First-principles data

Crystal  Space group  System  expt.  Theory  Remark  Result
InAl₂N₃  Cmc2₁, No. 36  -  -  DFT-PBE  -  cell parameter a 3.256 Å; b-axis length 17.14 Å; cell parameter along the c axis 5.274 Å
herzenbergite (SnS)  -  (010) slab, t_film = 6.0 Å  SnS (Pnma): ionisation energy 4.71 eV (single crystal, 300 K, XPS)  DFT-PBEsol  -  ionisation energy 5.25 eV
hcp Hf  P6₃/mmc, No. 194  (101̄0) slab, t_film = 13.7 Å  Hf (P63/mmc): work function 3.53 eV (thermionic)  DFT-r2SCAN  -  workfunction 3.92 eV
KNaSe  Pnma, No. 62  -  -  HSE06@PBE  -  calculated band gap E_g 2.87 eV
Ga₄PAs₃  Amm2, No. 38  selenium-on-phosphorus substitution (Se_P), 1 of 4 replaced  Ga4PAs3 (alloy, F-43m): band gap 1.72 eV (film, photoluminescence)  DFT-PBEsol  -  calculated maximum bandgap in the neighbourhood of the Fermi energy 0.225 eV; calculated energy gap between occupied and unoccupied states 0.000 eV
Ti₂Cl₃Br₃  R3, No. 146  -  -  MACE-MPA-0 (machine-learned potential)  doubtful: it includes the strain energy of another functional's geometry  ΔE_f -1.55 eV per atom
CSi₂  Imma, No. 74  (110) slab, t_film = 7.6 Å  -  non-SCC DFTB (tight binding)  -  γ_surf 0.74 J/m²
dyscrasite (Ag₃Sb)  Pmm2, No. 25  cadmium-on-silver substitution (Cd_Ag) (site 3 of 3), doped with 8.33% cadmium  -  DFT-PBE  -  cell parameter a 3.269 Å; b-axis length 4.751 Å; cell parameter along the c axis 5.277 Å; average nearest-neighbor distance at the 12-coordinate dopant site 3.090 Å; per-atom volume change ΔV/V_0 1.653 %